Computed values

Compound	Symmetry	Case	Theory	Ionization potential [eV]	experiment
β-tin(IV) nitride	-	(0001) facet, 3.4 Å thick film	PBEsol	6.1	Sn3N4 (Fd-3m): ionisation energy 5.9 eV (film)
TiS2	-	sheet	r²SCAN	5.9	-
Hf3ZrSe8	C2/m	sheet, 2 layers	optB88-vdW	5.9	-
MoTe2 (molybdenum(IV) telluride)	-	freestanding sheet	PBE	4.8	-
Ta2O5 (tantalum(V) oxide)	Cmmm, No. 65	(010) facet, 19.5 Å thick film	RPBE	5.5	-
BiSeI (bismuth selenide iodide)	Pnma, No. 62	(010) facet, 6.3 Å thick film	r²SCAN	5.8	BiSeI (Pnma): ionisation energy 6.3 eV (approximate, BiOI contamination on sample surface)
ordered Ge0.5Si0.5O2	P2_1/c, No. 14	(010) facet, 8.6 Å thick film	vdW-DF-cx	8.6	-
PbSi5C6	P31m	(10-10) surface, 14.4 Å film	PBE	5.9	-
MgGeN2 (magnesium germanium nitride)	P3m1, No. 156	(11-20) facet, 9.6 Å thick film	HSE06@PBE	5.7	-
zinc-blende Si0.5Ge0.5	-	(110) facet, 4.0 Å film with H-terminated surfaces	optB86b-vdW	5.2	-
ordered GeS0.5Se0.5	P2_1/m, No. 11	freestanding sheet, layer count 2	WC	4.7	GeS0.5Se0.5 (alloy, Pnma): ionisation energy 5.6 eV (XPS)
SnHfO3	R-3, No. 148	freestanding sheet, layer count 2	r2SCAN+rVV10	5.2	-